How well do first-principles methods describe C6H10N4O8S2Zn (P-1)?

Volume: expt.: 10.07 Å³/atom (298 K, diffraction) | calculated: r²SCAN+rVV10 9.68 Å³/atom